| compound | space group | case | method | remark | cell volume per atom [Å3/atom] | observed |
|---|---|---|---|---|---|---|
| tetragonal ZrTaRh2 | P4/mmm, tetragonal | - | SevenNet-0 (machine-learned potential) | doubtful: it relaxed to a cell whose proportions differ from the given one's by over 8% | 17.5 | - |
| monoclinic La3YIn4S12 | Pm, monoclinic | - | MS0 | - | 23.3 | - |
| monoclinic LuScCF2 | C2/m, monoclinic | - | r²SCAN+D3(BJ) | - | 13.7 | - |
| orthorhombic SrCuGa2Sn | Imm2, orthorhombic | - | r2SCAN meta-GGA | - | 21.5 | - |
| orthorhombic CsH2I | Pmmn, orthorhombic | - | r2SCAN meta-GGA | - | 31.7 | - |
| trigonal Pt2S3Te | P3m1, trigonal | - | optB88-vdW | - | 20.5 | - |
| monoclinic rubidium hydrosulfide | P21/m, monoclinic | - | r2SCAN meta-GGA | - | 26.6 | - |
| Sr2CaO3 | P-3m1 | - | r2SCAN meta-GGA | - | 16.1 | - |
| monoclinic TlCl2Br | Cm, monoclinic | at 4.5 GPa | r²SCAN+D3(BJ) | - | 24.9 | - |
| orthorhombic PtSbTe | Pmn21, orthorhombic | - | mBEEF | - | 24.1 | - |
| 4H-silicon carbide | - | - | DFT-LDA | - | 10.2 | SiC (27-layer polytype, R3m): volume 10.34 Å³/atom (diffraction) |
| Cd2HgS2Te | Imm2 | +1.5% biaxial strain in the (010) plane | r2SCAN meta-GGA | - | 28.9 | - |
| orthorhombic Al2Ga3N4P | Imm2, orthorhombic | - | HSE06 hybrid DFT | - | 12.5 | - |
| Ga7NAs6 | I-4m2 | - | GFN1-xTB (tight binding) | - | 22.1 | - |
| tetragonal Nb4CN2 | I-4m2, tetragonal | - | HSE06 hybrid DFT | - | 11.9 | - |
| rhombohedral CaLuSeS | R3m, rhombohedral | - | HSE06 hybrid DFT | - | 22.4 | - |
| trigonal ZrPtS3Te | P3m1, trigonal | - | vdW-DF2 | - | 25.5 | - |
| CsVSe2 | C2/c | - | PET-OMat-S (machine-learned potential) | - | 35.1 | - |
| In2Al2P3As | R3m | -1.5% biaxial strain in the (0001) plane | PET-OMAD-S (machine-learned potential) | - | 23.0 | - |
| monoclinic InGa3S4 | Pm, monoclinic | - | PET-OMAD-S (machine-learned potential) | - | 21.2 | - |
| γ-gallium selenide | R3m, rhombohedral | - | rev-vdW-DF2 | - | 25.0 | GaSe (P63/mmc): volume 24.13 Å³/atom (diffraction) |
| hexagonal Sc3LiIn3Si2 | P-62m, hexagonal | - | AM05 | - | 18.8 | - |
| MnHgCl2 | C2/m | - | SOGGA | - | 24.8 | - |
| tetragonal GeSiO4 | I41md, tetragonal | -1% uniaxial strain along [110] | r2SCAN meta-GGA | - | 8.5 | - |